As measured, SiO2 (quartz, P3121) has a band gap of 9.0 eV (approximate). HSE06@PBE gives β-quartz silica a computed energy band gap of 7.45 eV. GW (G₀W₀@PBE) predicts that LiF2H [R-3m] (+2% biaxial strain in the (0001) plane) has a computed energy band gap of 12.28 eV. HSE06@PBE gives Sb2STe2 [R3m] (+1% biaxial strain in the (0001) plane) (remark: doubtful: the k-points may have missed a band edge, or a crossing of bands) a computed energy band gap of 0.56 eV. AM05 predicts that In2AlP2As [P3m1] (+1.5% biaxial strain in the (0001) plane) has a computed energy band gap of 0.61 eV. GW (G₀W₀@PBE) gives Sc3InN4 [Cmmm] a computed energy band gap of 1.67 eV. When CuNbO3 (C2/m) is measured, the band gap is 2.0 eV. LDA+U predicts that CuNbO3 [R3c] has a computed energy band gap of 0.93 eV. As measured, unstrained NaNbO3 (Pbcm) has a band gap of 3.4 eV (approximate typical value). HSE06@PBE gives tetragonal NaNbO3 [P4/mbm] (+1% biaxial strain in the (110) plane) a computed energy band gap of 3.45 eV. DFT (LDA) predicts that TiCrC2 [R-3m] (-1.6% biaxial strain in the (11-20) plane) has a computed energy band gap of 0.00 eV.